Calculated properties

According to revPBE, hexagonal TeZn (space group P6_3mc, no. 186) has a calculated E_gap of 1.1 eV. In experiments on TeZn (P63mc), the band gap is 2.3 eV (nanostructure, micro-photoluminescence of single nanowires at room temperature).
At the MACE-MPA-0 (machine-learned potential) level, GdYO2 (space group R3m) (-2% biaxial strain in the (0001) plane) shows a mean atomic volume of 19 Å^3/atom.
At the SCAN level, Al3GaS6 (space group R3, no. 146) (+0.75% uniaxial strain along [0001]) shows a calculated E_gap of 2.2 eV.
At the MACE-MPA-0 (machine-learned potential) level, AlPb6SnZr10 (space group P-31m, no. 162) shows a formation energy per atom of -0.3 eV per atom.
At the DFT-PBE level, L10 NiPt (space group P4/mmm, no. 123) shows a mean atomic volume of 14 Å^3/atom.
According to DFT (LDA), TiSi2O6 (space group C2) (+1.5% biaxial strain in the (001) plane) has a calculated E_gap of 4.4 eV.
At the PET-MAD-S 1.6 (machine-learned potential) level, tetragonal CaO3Ti perovskite (+2.25% uniaxial strain along [100], other dimensions held) shows an E(ε) − E(0) of 5.145 meV atom⁻¹ and a uniaxial stress (+ tensile, − compressive) of 6.406 GPa.
According to SevenNet-l3i5+D3(BJ) (machine-learned potential), Cd3MgTe6Zn2 (space group P3m1, no. 156) has a lowest optical phonon frequency at Γ (imaginary shown as negative) of 17.28 1/cm.